Volume, by material and method

KY3F10 (Fm-3m): calculated: r2SCAN meta-GGA 13.72 Å³/atom; r2SCAN0 13.56 Å³/atom | experiment: 13.74 Å³/atom (293 K, diffraction); 13.77 Å³/atom (293 K, diffraction)
ferroelectric CsH2AsO4: calculated: r2SCAN meta-GGA 16 Å³/atom; the RPA on the volume (on r2SCAN's orbitals) 16.18 Å³/atom; DFT (PBEsol) 15.63 Å³/atom; r2SCAN+rVV10 15.49 Å³/atom; SevenNet-l3i5 (machine-learned potential) 16.77 Å³/atom; DFT (PBE) 16.86 Å³/atom; HSE06 hybrid DFT 16.32 Å³/atom | experiment: 15.72 Å³/atom (diffraction)
Ba2Mn3(SeO3)6 (P21/c): calculated: r2SCAN+U 15.27 Å³/atom | experiment: 15.05 Å³/atom (diffraction)
Au7Ga2 (P-62m): calculated: r2SCAN meta-GGA 17.16 Å³/atom | experiment: 16.75 Å³/atom (diffraction)
C16H20O2 (P-1): calculated: r2SCAN+rVV10 8.18 Å³/atom | experiment: 8.65 Å³/atom (100 K, diffraction)
KDyMo2O8 (Pbcn): calculated: r2SCAN meta-GGA 15.46 Å³/atom | experiment: 15.23 Å³/atom (100 K, diffraction)
NaInSi2O6 clinopyroxene: calculated: r2SCAN+rVV10 11.51 Å³/atom; DFT (PBEsol) 11.71 Å³/atom; HSE06 hybrid DFT 11.72 Å³/atom; MACE-MPA-0 (machine-learned potential) 12.13 Å³/atom; the RPA on the volume (on PBEsol's orbitals) 11.64 Å³/atom; r2SCAN meta-GGA 11.65 Å³/atom; DFT (PBE) 12.11 Å³/atom; SevenNet-0+D3(BJ) (machine-learned potential) 11.8 Å³/atom | experiment: 11.59 Å³/atom (diffraction)
Mg2NiH4 (C2/m): calculated: r2SCAN meta-GGA 9.22 Å³/atom | experiment: 9.81 Å³/atom (diffraction)
BaTeF6 (Fdd2): calculated: DFT (PBEsol) 15.83 Å³/atom; r2SCAN meta-GGA 16.12 Å³/atom; r2SCAN+rVV10 15.61 Å³/atom; PET-OMat-S (machine-learned potential) 17.28 Å³/atom | experiment: 16.11 Å³/atom (diffraction)
C12OBr10 (P-1): calculated: r2SCAN+rVV10 20.12 Å³/atom | experiment: 20.41 Å³/atom (100 K, diffraction)
Cs2MgCl4 (Pnma): calculated: r2SCAN meta-GGA 34.97 Å³/atom; r2SCAN+rVV10 33.24 Å³/atom | experiment: 34.72 Å³/atom (diffraction)
Co2MnSn (Fm-3m): calculated: DFT (PBEsol) 12.84 Å³/atom; HSE06 hybrid DFT 14.67 Å³/atom; DFT (PBE) 13.42 Å³/atom; r2SCAN meta-GGA 13.17 Å³/atom; PBE+D3 13.01 Å³/atom; PBE0 14.57 Å³/atom; MACE-MPA-0 (a learned potential that was trained on PBE), at its own relaxed structure and not DFT's 13.44 Å³/atom; DFT-LDA 12.45 Å³/atom | experiment: 13.57 Å³/atom (diffraction)
Sr3Ta6Si4O26 (P-62m): calculated: r2SCAN meta-GGA 13.52 Å³/atom; HSE06 hybrid DFT 13.61 Å³/atom; r2SCANh 13.45 Å³/atom | experiment: 13.47 Å³/atom (diffraction)
Li2Sn(OH)6·2H2O (P21/c): calculated: r2SCAN meta-GGA 8.21 Å³/atom; r2SCAN+rVV10 7.78 Å³/atom | experiment: 8.04 Å³/atom (100 K, diffraction)
Ti3Cu4 (I4/mmm): calculated: HSE06 hybrid DFT 13.88 Å³/atom; DFT-LDA 13.03 Å³/atom; MS-B86bl 13.76 Å³/atom; EAM (force field) 14.44 Å³/atom; DFT (PBE) 14.07 Å³/atom; HISS 13.8 Å³/atom; MACE-MPA-0 (machine-learned potential) 14.02 Å³/atom; r2SCAN meta-GGA 13.74 Å³/atom | experiment: 13.86 Å³/atom (diffraction)
CeNi2Si2 (I4/mmm): calculated: PET-OMat-S (machine-learned potential) 15.47 Å³/atom; DFT (PBE) 15.55 Å³/atom; MACE-MPA-0 (machine-learned potential) 15.61 Å³/atom; r2SCAN meta-GGA 15.36 Å³/atom; SevenNet-0 (machine-learned potential) 15.48 Å³/atom; DFT (PBEsol) 15.01 Å³/atom | experiment: 15.60 Å³/atom (diffraction)